Calculated properties

CsK5H4F2 [C2/m] by PET-MAD-S 1.6 (machine-learned potential) -> shear modulus (Hill average) 12.35 GPa, Young's modulus (Hill average) 30.32 GPa, highest zone-centre vibration of the computed cell 797.7 cm⁻¹, energy of mixing from K3H2F and Cs3H2F in the Immm structure 16.39 meV/atom, Poisson's ratio (Hill average) 0.228, longitudinal speed of sound in a polycrystal 3.904 km/s
ordered Mg0.5Cd1.5SnO4 [#6] by SevenNet-l3i5 (machine-learned potential) -> shear modulus (Hill average) 44.66 GPa, Young's modulus (Hill average) 120.7 GPa, highest zone-centre vibration of the computed cell 584.1 cm⁻¹, energy of mixing from Cd2SnO4 and Mg2SnO4 in the Pbam structure 15.30 meV/atom, Poisson's ratio (Hill average) 0.351, longitudinal speed of sound in a polycrystal 5.367 km/s
ordered Ba1.5Sr0.25Ca1.25Mg [#12] by PET-MAD-S 1.6 (machine-learned potential) -> shear modulus (Hill average) 9.38 GPa, Young's modulus (Hill average) 22.79 GPa, highest zone-centre vibration of the computed cell 166.7 cm⁻¹, energy of mixing from Ba3Sr3Mg2 and Ba3Ca3Mg2 in the Immm structure 1.845 meV/atom, Poisson's ratio (Hill average) 0.215, longitudinal speed of sound in a polycrystal 3.076 km/s
ordered Ba0.75Sr0.25Se0.75Te0.25 [#71] by PET-OMAD-S (machine-learned potential) -> shear modulus (Hill average) 20.32 GPa, Young's modulus (Hill average) 51.47 GPa, highest zone-centre vibration of the computed cell 141.0 cm⁻¹, energy of mixing from Ba4Se3Te and Sr4Se3Te in the I4/mmm structure 10.30 meV/atom, Poisson's ratio (Hill average) 0.266, longitudinal speed of sound in a polycrystal 3.563 km/s
Sc2Ir6B [#225] by PET-OMAD-S (machine-learned potential) -> shear modulus (Hill average) 118.5 GPa, Young's modulus (Hill average) 307.1 GPa, elastic constant C11 392.1 GPa, elastic constant C12 179.0 GPa, elastic constant C44 127.2 GPa, Poisson's ratio (Hill average) 0.295
Co2Pt3Ni [#123] by SevenNet-l3i5 (machine-learned potential) -> shear modulus (Hill average) 90.85 GPa, Young's modulus (Hill average) 240.4 GPa, elastic constant C11 390.8 GPa, elastic constant C12 126.8 GPa, elastic constant C13 178.1 GPa, elastic constant C33 293.5 GPa
ThZrTiO6 [#8] by PBEsol -> shear modulus (Hill average) 59.33 GPa, Young's modulus (Hill average) 157.1 GPa, highest zone-centre vibration of the computed cell 733.6 cm⁻¹, energy of mixing from ThTi2O6 and ThZr2O6 in the C2/m structure 11.91 meV/atom, Poisson's ratio (Hill average) 0.324, longitudinal speed of sound in a polycrystal 5.998 km/s
Sc2O3 [R-3c] by PBEsol -> shear modulus (Hill average) 84.96 GPa, Young's modulus (Hill average) 221.4 GPa, elastic constant C11 326.8 GPa, elastic constant C12 161.4 GPa, elastic constant C13 119.2 GPa, elastic constant C33 254.8 GPa; vs measured: Sc2O3 (Ia-3): shear modulus = 90.5 GPa (on a polycrystal), Young's modulus = 221 GPa